| Formula | Space group | Case | Method | Remark | Result | experiment |
|---|---|---|---|---|---|---|
| CsErZnTe3 | Cmcm | on the r2SCAN+rVV10 structure | HSE06 | 4f levels left out | calculated band gap 2.05 eV | band gap = 2.12 eV (approximate value) |
| fluorite CdF2 | Fm-3m, no. 225 | - | optB86b-vdW | - | shear modulus of a randomly oriented polycrystal 30.1 GPa; isotropic Young's modulus 82.5 GPa; Poisson coefficient ν in the isotropic approximation 0.369; C11 177 GPa; C12 68.8 GPa; C13 68.8 GPa | shear modulus = 33 GPa, Poisson's ratio = 0.358 (fluorite, 295 K, Hill average of single-crystal constants, ultrasonic pulse), C11 = 182.7 GPa, C12 = 66.74 GPa |
| Bi2MnTe4 | R-3m | - | PBEsol, harmonic, on the crystal relaxed again in that | without LO-TO splitting | highest Γ-point phonon frequency 152 cm⁻¹ | - |
| Nb4AlC3 MAX phase | - | - | revTPSS | - | E_form -0.66 eV atom⁻¹ | - |
| Ba2InSbSe5 | Cmc2_1, no. 36 | on the r2SCAN+rVV10 structure | HSE06 | - | calculated min. direct gap 2.03 eV | - |
| rhombohedral BiFeO3 | R3c, no. 161 | - | HSE06, Reuss's bound, as under hydrostatic pressure | - | bulk modulus B0 92 GPa | bulk modulus = 100 GPa (powder, synchrotron XRD in a diamond anvil cell at room temperature) |
| Th2Se5 | Pbcn, no. 60 | - | BEEF-vdW | - | calculated band gap 0.68 eV | - |
| PbBiO2Cl | Cmcm, no. 63 | - | r2SCAN0 | - | E_form -1.37 eV atom⁻¹ | - |
| K3Cr2P3S12 | P21/c | - | PBEsol | - | average volume per atom 26.4 Å³ per atom | volume = 26.15 Å³/atom (diffraction) |
| C14 ZrAl2 | P6_3/mmc, no. 194 | - | PBEsol | - | lattice parameter along the a axis 5.256 angstrom; c lattice constant 8.690 angstrom | a = 5.282, c = 8.748 Å (Zn2Mg type) |
| InI | Cmcm, no. 63 | - | rev-vdW-DF2 | - | E_form -0.50 eV atom⁻¹ | formation enthalpy = -116.3 kJ/mol (298 K) |
| inverse spinel CuFe2O4 | Imma | - | B3LYP | - | static k value 18.7 | CuFe2O4 (phase not stated): static permittivity = 9.29 (298 K, at 6.6 cm wavelength, quenched from 1000 °C) |
| w-AlN | - | - | PBEsol | the highest of several in any direction | ωLO(Γ) 895 cm⁻¹ | zone-centre LO phonon = 890 cm⁻¹ (hexagonal, single crystal, A1, infrared spectroscopy) |
| NaB3O5 | P2_1/c, no. 14 | - | RPBE | - | average volume per atom 12.2 Å³ per atom | volume = 11.12 Å³/atom (diffraction) |
| CsCl-type TlBr | Pm-3m, no. 221 | - | HSE06 | - | Debye characteristic temperature 110 K | Debye temperature = 115 K (from elastic constants) |
| T′-Nd2CuO4 | - | - | optB88-vdW | - | average volume per atom 13.8 Å³ per atom | volume = 13.53 Å³/atom (diffraction) |
| lacunar spinel GaV4Se8 | F-43m, no. 216 | - | RPBE | - | E_form -0.67 eV atom⁻¹ | - |
| 2H-SnS2 | P-3m1, no. 164 | - | r2SCAN+rVV10, Reuss's bound, as under hydrostatic pressure | - | bulk modulus B0 25 GPa | bulk modulus = 29 GPa (berndtite, single crystal, isothermal, linear P-V fit to 5 GPa, static compression) |
| AuTeI | P2_1/c, no. 14 | - | rVV10 | - | lattice parameter along the a axis 7.178 angstrom; lattice parameter b 7.822 angstrom; c lattice constant 7.520 angstrom; beta 106.07 ° | a = 7.313, b = 7.624, c = 7.255 Å (crystal structure determination, on the paper's own axes) |
| chalcopyrite ZnSnP2 | I-42d, no. 122 | - | r2SCAN+rVV10 | the highest of several in any direction | ωLO(Γ) 364 cm⁻¹ | - |
| Li2In2SiSe6 | Cc, no. 9 | - | r2SCAN | - | lattice parameter along the a axis 12.759 angstrom; lattice parameter b 7.454 angstrom; c lattice constant 12.703 angstrom; beta 109.70 ° | a = 12.621, b = 7.379, c = 12.58 Å (single crystal, 296 K, single-crystal diffraction, on the paper's own axes) |
| chalcopyrite AgGaS2 | I-42d | - | BLYP | - | static k value 11.6 | static permittivity = 8.41 (average over crystal directions) |
| rutile-type CrO2 | - | - | PBE0 | - | Debye characteristic temperature 835 K | - |
| La3Se4 | I-43d, no. 220 | - | r2SCANh | - | magnetization M 0.00 Bohr magnetons per atom | - |
| chalcopyrite CuAlS2 | I-42d, no. 122 | - | PBE+D3 | - | shear modulus of a randomly oriented polycrystal 35.2 GPa; isotropic Young's modulus 93.3 GPa; Poisson coefficient ν in the isotropic approximation 0.326; C11 117 GPa; C12 72.6 GPa; C13 75.8 GPa | - |
| CaCuP2O7 | P2_1/c, no. 14 | - | r2SCAN+U | - | Cu spin magnetic moment ms 0.75 μB | - |
| ceria (CeO2) | Fm-3m | - | PBE+D3 | - | shear modulus of a randomly oriented polycrystal 74.7 GPa; isotropic Young's modulus 197 GPa; Poisson coefficient ν in the isotropic approximation 0.319; C11 342 GPa; C12 100 GPa; C13 100 GPa | shear modulus = 82.7 GPa (cubic fluorite, ceramic, ultrasonic shear sound speed and XRD density), Young's modulus = 249 GPa (fluorite, polycrystal, 298 K), Poisson's ratio = 0.3 (fluorite), C11 = 403 GPa (Brillouin scattering), C12 = 105 GPa (fluorite, single crystal, 298 K) |
| NaClO3 | P213 | - | HSE06 | - | E_form -0.64 eV atom⁻¹ | formation enthalpy = -365.77 kJ/mol (298 K) |
| Cs | Im-3m | - | revTPSS | - | magnetization M 0.00 Bohr magnetons per atom | - |
| Tl3TaS4 | I-43m | - | r2SCANh | - | E_form -0.84 eV atom⁻¹ | - |
| SrBi2Nb2O9 | Cmc21 | - | HSE06+D3 | the highest of several in any direction | ωLO(Γ) 928 cm⁻¹ | - |
| fluorite-type LaH2 | Fm-3m, no. 225 | - | revPBE | - | lattice parameter along the a axis 5.693 angstrom | a = 5.663 Å (fluorite) |